DFT results

With DFT (PBE), we obtain for the (110) surface of Fe3Si [Fm-3m] (7.9 Å film) (remark: doubtful) a density of states within about 0.2 eV of the Fermi level of 0.892 states/eV per atom. With DFT (LDA), we obtain for an ultrathin sheet of ordered W0.5Mo0.5Te2 [Pm] (2 ML) a density of states within about 0.2 eV of the Fermi level of 0.233 states/eV per atom. Calculations on CrMnTe2 [R3m] with DFT (PBE) yield a density of states within about 0.2 eV of the Fermi level of 0.504 states/eV per atom, a mean Fermi velocity of 3.481 10⁵ m/s, a spin polarisation near the Fermi level of 85.07 % and a largest spin moment on one atom of 4.181 μB. Calculations on C49 TiSi2 [Cmcm] with DFT (LDA) yield a density of states within about 0.2 eV of the Fermi level of 0.270 states/eV per atom. With DFT (LDA), we obtain for the (10-10) facet of Pd6Ge2Si [P-62m] (11.6 Å thick) a density of states within about 0.2 eV of the Fermi level of 0.316 states/eV per atom. Calculations on the (10-10) facet of CoAg [R-3m] (4.7 Å thick) with DFT (PBE) yield a density of states within about 0.2 eV of the Fermi level of 1.405 states/eV per atom, a spin polarisation near the Fermi level of -78.16 % and a largest spin moment on one atom of 1.879 μB. Calculations on the (111) surface of Ta3Cu [Pm-3m] (4.6 Å film) with DFT (r2SCAN) yield a density of states within about 0.2 eV of the Fermi level of 1.300 states/eV per atom. With DFT (PBE), we obtain for the (010) facet of Ta2NbCN2 [Amm2] (4.6 Å thick) a density of states within about 0.2 eV of the Fermi level of 1.021 states/eV per atom. With LDA (VWN), we obtain for an ultrathin sheet of ZrSeTe [P3m1] (5 ML) a density of states within about 0.2 eV of the Fermi level of 0.268 states/eV per atom. Calculations on TaSiC2 [P63mc] with DFT (PBEsol) yield a density of states within about 0.2 eV of the Fermi level of 0.357 states/eV per atom. Calculations on the (10-10) facet of AgZn2 [P63/mmc] (4.4 Å thick) with DFT (PBEsol) (remark: doubtful) yield a density of states within about 0.2 eV of the Fermi level of 0.342 states/eV per atom. Calculations on a (100) surface slab of RuCoGeSi (roughly 14 angstroms thick, using the ordered phase's crystallographic axes, outermost germanium atoms replaced by lead) with DFT (r2SCAN) yield a density of states within about 0.2 eV of the Fermi level of 0.469 states/eV per atom, a spin polarisation near the Fermi level of -5.30 % and a largest spin moment on one atom of 1.005 μB. With PBE+D3, we obtain for the (001) facet of SnBi [Cmce] (13.0 Å thick) (remark: doubtful) a density of states within about 0.2 eV of the Fermi level of 0.505 states/eV per atom. Calculations on an ultrathin sheet of PdNb2O3S3 [Cm] (number of layers: 1) with DFT (LDA) yield a density of states within about 0.2 eV of the Fermi level of 0.131 states/eV per atom. With DFT (r2SCAN), we obtain for the (110) surface of Ni3In2Bi2 [C2/m] (4.0 Å film) a density of states within about 0.2 eV of the Fermi level of 0.614 states/eV per atom. With WC, we obtain for the (100) surface of β-Sn [I41/amd] (11.6 Å film) a density of states within about 0.2 eV of the Fermi level of 0.543 states/eV per atom. Calculations on the (0001) surface of hcp In [P63/mmc] (7.9 Å film) with DFT (PBEsol) yield a density of states within about 0.2 eV of the Fermi level of 0.525 states/eV per atom. With WC, we obtain for SrCuSb [P63/mmc] (remark: doubtful) a density of states within about 0.2 eV of the Fermi level of 0.051 states/eV per atom. With DFT (PBEsol), we obtain for the (110) facet of β-SrSi2 [I41/amd] (6.2 Å thick) a density of states within about 0.2 eV of the Fermi level of 0.366 states/eV per atom. With PBEsol+D3(BJ), we obtain for the (100) facet of ordered Ga0.25Al0.75 [P21/m] (13.3 Å thick) a density of states within about 0.2 eV of the Fermi level of 0.418 states/eV per atom. With DFT (PBEsol), we obtain for the (10-10) facet of Ta2NbN3 [P-62c] (4.5 Å thick) a density of states within about 0.2 eV of the Fermi level of 0.905 states/eV per atom. With DFT (PBEsol), we obtain for the (110) facet of TiWRh2 [P4/mmm] (7.9 Å thick) a density of states within about 0.2 eV of the Fermi level of 0.981 states/eV per atom. Calculations on an ultrathin sheet of ordered FeS0.5Se0.5 [P4mm] (2 ML) with DFT (PBEsol) (remark: doubtful) yield a density of states within about 0.2 eV of the Fermi level of 0.623 states/eV per atom. Calculations on the (010) facet of TiTaCoAl3 [Amm2] (3.8 Å thick) with DFT (PBEsol) yield a density of states within about 0.2 eV of the Fermi level of 0.789 states/eV per atom and a largest spin moment on one atom of 0.000 μB. With DFT (PBEsol), we obtain for Au4Cu [C2/m] a density of states within about 0.2 eV of the Fermi level of 0.295 states/eV per atom. With DFT (PBE), we obtain for the (001) surface of Hf2TiC3 [Immm] (4.8 Å film) a density of states within about 0.2 eV of the Fermi level of 0.448 states/eV per atom. Calculations on MnFeNi2 [P4mm] with DFT (PBE) yield a density of states within about 0.2 eV of the Fermi level of 1.376 states/eV per atom, a mean Fermi velocity of 2.053 10⁵ m/s, a spin polarisation near the Fermi level of 28.76 % and a largest spin moment on one atom of 2.260 μB. With PBEsol+D3(BJ), we obtain for a (001) surface slab of CaAg (roughly 14 Å in thickness, outermost Ag sites occupied by Ga) a density of states within about 0.2 eV of the Fermi level of 0.636 states/eV per atom. With DFT (LDA), we obtain for the (111) facet of AuCu3-type YIn3 [Pm-3m] (8.1 Å thick) (remark: doubtful) a density of states within about 0.2 eV of the Fermi level of 0.647 states/eV per atom. Calculations on SrZn2Si2 [Imm2] with DFT (LDA) yield a density of states within about 0.2 eV of the Fermi level of 0.252 states/eV per atom. Calculations on Ti3MoN2 [Imm2] with DFT (r2SCAN) yield a density of states within about 0.2 eV of the Fermi level of 0.667 states/eV per atom. Calculations on Fe3Ge [P63/mmc] with DFT (LDA) yield a density of states within about 0.2 eV of the Fermi level of 1.384 states/eV per atom, a spin polarisation near the Fermi level of -24.95 % and a largest spin moment on one atom of 1.290 μB. In the lab, it shows an ordered moment of 2 μB (hexagonal kagome, Mn3Sn type, for Fe).